{"compound": "RuB2", "space_group": "Pmmn", "system": "+2.4% biaxial strain in the (001) plane", "method": "r2SCAN+rVV10", "mean density of states in a window of roughly ±0.2 eV centred on EF [states/eV per atom]": 0.193, "elastic strain energy [meV/atom]": 19.21, "⟨σ∥⟩ (tension positive) [GPa]": 13.89}
{"compound": "Ba2SnTiO6", "space_group": "P4mm", "method": "r2SCAN", "ΔE (vs. Amm2 phase) [meV/atom]": -2.42}
{"compound": "WNbS₂Se₂", "space_group": "P3m1, #156", "method": "TPSS", "DOS at EF [states/eV per atom]": 0.484}
{"compound": "L10 PtZn", "method": "PBEsol", "heat of formation [eV atom⁻¹]": -0.57}
{"compound": "Ta2Nb4C3", "space_group": "C2/m", "system": "C2/m order with 39% unlike pairs", "method": "r2SCAN", "calculated band gap Eg [eV]": 0.00}
{"compound": "Mg₃PAs", "space_group": "Cmme, #67", "system": "biaxially strained by -3% in the (100) plane, cell otherwise fixed", "method": "PET-OMAD-S+D3(BJ) (machine-learned potential)", "elastic strain energy [meV/atom]": 19.23, "⟨σ∥⟩ (tension positive) [GPa]": -5.123}
{"compound": "cubic CaRuO₃", "space_group": "Pm3̄m, #221", "method": "r2SCAN", "remark": "doubtful", "net magnetic moment μ [Bohr magnetons per atom]": 0.41}
{"compound": "natroxalate (NaCO₂)", "method": "PBEsol", "unit-cell parameter a [Å]": 3.460, "unit-cell parameter b [Å]": 5.264, "c lattice constant [Å]": 10.42, "density [g/cm³]": 2.347, "average nearest-neighbour interatomic distance [Å]": 1.531, "conventional unit-cell parameter β [degrees]": 92.60, "experiment": "a = 3.482, b = 5.262, c = 10.432 Å (X-ray powder diffraction, on the paper's own axes)"}
{"compound": "YLuAl6O12", "space_group": "P1", "method": "PBE", "density [g/cm³]": 4.567, "average nearest-neighbour interatomic distance [Å]": 1.840, "unit-cell parameter a [Å]": 6.248, "unit-cell parameter b [Å]": 6.415, "c lattice constant [Å]": 6.683, "average distance from the Lu site to its 6 nearest neighbors [Å]": 2.196}
{"compound": "Mn₂Ni₄InSb (manganese nickel indium antimonide)", "space_group": "R3̄m, #166", "method": "PBE", "heat of formation [eV atom⁻¹]": -0.13}
{"compound": "diopside (CaMgSi₂O₆)", "space_group": "C2/c, #15", "system": "(001)-plane biaxial strain: -2%", "method": "r2SCAN", "elastic strain energy [meV/atom]": 7.877, "⟨σ∥⟩ (tension positive) [GPa]": -5.581}
{"compound": "PbZrO₃ (lead zirconium oxide)", "space_group": "Pm3̄m, #221", "system": "fixed PbTiO₃ cell", "method": "LDA", "CBM effective mass [mₑ]": 0.24}
{"compound": "ordered MoSe₀.₅S₁.₅", "space_group": "P3m1, #156", "method": "HSE06@PBE", "calculated smallest valence-to-conduction band gap at the same k-point [eV]": 1.750}
{"compound": "Nb₂W₂Se₅Te₃", "space_group": "P3m1, #156", "system": "(0001)-plane biaxial strain: -0.5%", "method": "rev-vdW-DF2", "(0001) out-of-plane strain [%]": 0.274}
{"compound": "Y3Si6N11", "space_group": "P4bm", "system": "+1% uniaxial strain along [001]", "method": "mBJ", "remark": "doubtful", "CBM effective mass [mₑ]": 1.01}
{"compound": "LaLuO₃ (lanthanum lutetium oxide)", "space_group": "P3m1, #156", "system": "(0001)-plane biaxial strain: -1.6%", "method": "SCAN", "elastic strain energy [meV/atom]": 6.245, "⟨σ∥⟩ (tension positive) [GPa]": -4.894}
{"compound": "V₅CN₄", "space_group": "R3̄m, #166", "system": "at p = 9 GPa", "method": "r2SCAN", "volume [Å³/atom]": 8.5}
{"compound": "La₂RuAlO₆ (lanthanum ruthenium aluminum oxide)", "space_group": "P4/mmm, #123", "system": "at p = 12 GPa", "method": "rev-vdW-DF2", "net magnetic moment μ [Bohr magnetons per atom]": 0.00}
{"compound": "Ba₂HfPbO₆ (barium hafnium lead oxide)", "space_group": "P4/mmm, #123", "system": "(001)-plane biaxial strain: -0.75%", "method": "SCAN", "CBM effective mass [mₑ]": 0.20}
{"compound": "fluorite CaF₂", "method": "PW91", "lowest optical phonon frequency at Γ (imaginary shown as negative) [1/cm]": 234.8}
{"compound": "Sb4SSeTe4", "space_group": "C2/m", "method": "PBE+D3(BJ)", "average distance from the Sb site to its 6 nearest neighbors [Å]": 2.963}
{"compound": "Ga₄AlP₂Sb₃", "space_group": "R3m, #160", "method": "PET-OMat-S (machine-learned potential)", "Voigt–Reuss–Hill shear modulus [GPa]": 31.37, "modulus of elasticity (Hill average) [GPa]": 78.55, "C11 [GPa]": 97.57, "C12 [GPa]": 33.22, "C13 [GPa]": 25.24, "C33 [GPa]": 112.8}
{"compound": "ordered Sn₀.₅Si₀.₁₂₅Ge₀.₃₇₅", "space_group": "Cm, #8", "system": "(001)-plane biaxial strain: +1.5%", "method": "optB88-vdW", "mean density of states in a window of roughly ±0.2 eV centred on EF [states/eV per atom]": 0.113, "elastic strain energy [meV/atom]": 3.644, "⟨σ∥⟩ (tension positive) [GPa]": 1.241}
{"compound": "Mn₃TeO₆", "space_group": "R3̄, #148", "system": "biaxially strained by +2% in the (0001) plane, cell otherwise fixed", "method": "PBE", "remark": "not the ground state", "average nearest-neighbour interatomic distance [Å]": 2.020, "minimum first-shell distance around O [Å]": 1.978, "maximum distance from O to its first-shell neighbors [Å]": 2.320}